With PET-OMAD-S (machine-learned potential), we obtain for a neutral tantalum vacancy (VTa) in TaNb₂WC₃ (space group R3m) (28-atom cell, from the pure elements) a ΔEf of 4.05 eV.

Calculations on the (101) surface of IrPtSn4 (space group P4/mmm) (3.7 Å film) with r²SCAN yield an average nearest-neighbor distance ⟨dNN⟩ of 2.721 angstrom, an extent of the slab's atomic coordinates along the surface normal of 1.650 angstrom and a separation of the closest pair of atoms of 2.702 angstrom.

With SevenNet-l3i5 (machine-learned potential), we obtain for a (001) slab of Ca₃Y (space group P4/nmm) (21.5 Å film) a surface energy of 0.30 J m-2.

Calculations on the (001) surface of CaZnP (space group C2/m) (12.5 Å film) with HSEsol yield a theoretical direct band gap of 1.425 eV.

Calculations on a (110) thin film of AuCu₂Zn (about 9 Å thick ({101} on the underlying tetragonal axes), with Cd for the outermost Au) with HSE06 yield a theoretical bandgap of 0.00 eV.

With PBEsol, we obtain for the (001) surface of Mn2Pd6Ag (space group C2/m) (7.8 Å film) (remark: not the ground state) a total magnetic moment per atom of 1.05 Bohr magnetons per atom.

Calculations on a gold-for-silver substitution (AuAg) in alpha-silver gallium oxide (1 in 7) with HSE06 yield a theoretical largest spacing between adjacent energy levels near the Fermi level of 1.938 eV and a theoretical highest occupied to lowest unoccupied eigenvalue gap of 1.938 eV. Measurements on undoped AgGaO2 (R-3m) find an optical gap of 2.38 eV (optical onset).

With PET-OMAD-S (machine-learned potential), we obtain for the (100) surface of Rb2AgPS4 (space group P-1) (11.5 Å film) a surface energy of 0.25 J m-2.

With PET-MAD-S 1.6 (machine-learned potential), we obtain for Ti2N2S (space group Cmc21) an E_f of -1.48 eV per atom.

Calculations on a (112̄0) slab of InSn₂Te₃ (space group P3̄m1) (4.4 Å film) with PET-OMAD-S (machine-learned potential) yield a surface energy of 0.25 J m-2.

With r2SCAN+SOC, we obtain for a (100) slab of MoPd₇ (space group I4/mmm) (9.7 Å film) a work function of 4.84 eV.

Calculations on Fe₂Ir₅Ni₂ (space group C2/m) with r²SCAN (remark: not the ground state) yield a total magnetic moment per atom of 0.96 Bohr magnetons per atom.

Calculations on an antimony-for-phosphorus substitution (SbP) (site 1 of 4) in Ga₅AlP₄As₂ (space group Pm) (1 in 8) with WC (remark: doubtful: it includes the strain energy of another functional's geometry) yield an energy of substitution of 0.87 eV.

Calculations on a lead-for-sodium substitution (PbNa) (site 1 of 2) in Na₂InRhO₄ (space group P2/m) (1 in 8) with HSE06 yield a theoretical largest spacing between adjacent energy levels near the Fermi level of 2.584 eV and a theoretical highest occupied to lowest unoccupied eigenvalue gap of 0.000 eV.

With HSE06, we obtain for a neutral niobium vacancy (VNb) (site 3 of 5) in Nb₁₄ZnSn (space group P4/mmm) (32-atom cell) an electronic density of states near the Fermi level (within about 0.4 eV) of 0.705 states/eV per atom.

Calculations on Ca₂Pd₃ (space group P4/mbm) with PBEsol yield an E_f of -0.57 eV per atom.

Calculations on a (110) slab of Co₂AgAl₃ (space group P4/mmm) (8.0 Å film) with r²SCAN yield a work function of 4.78 eV.

Calculations on a (001) slab of Nb₄Pt (space group C2/m) (8.2 Å film) with PBEsol yield a surface energy of 2.58 J m-2.

With HSE06, we obtain for a (100) slab of La₂AuCu (space group Pmn2₁) (9.3 Å film) (remark: doubtful: it includes the strain energy of another functional's geometry) a surface energy of 0.95 J m-2.

Calculations on the (110) surface of Pt4NiAg (space group P4/mmm) (5.8 Å film) with PBEsol+SOC (remark: doubtful) yield a surface energy of 2.14 J m-2.

Calculations on a neutral palladium vacancy (VPd) in Ba₂Pd₆AlB (space group C2/m) (30-atom cell, from the pure elements) with HSE06 (remark: doubtful: it includes the strain energy of another functional's geometry) yield a ΔEf of 1.62 eV.

Calculations on a (110) slab of MgScRhPt (space group F4̄3m) (6.7 Å film) with HSE06 (remark: doubtful: it includes the strain energy of another functional's geometry) yield a surface energy of 1.57 J m-2.

With PBEsol, we obtain for a (001) slab of ZrBi (space group P4/nmm) (18.8 Å film) an electronic density of states near the Fermi level (within about 0.2 eV) of 0.592 states/eV per atom.

Calculations on a (100) slab of FrLiPo (space group P4/nmm) (7.7 Å film) with PBEsol yield an electron affinity χ of 2.60 eV.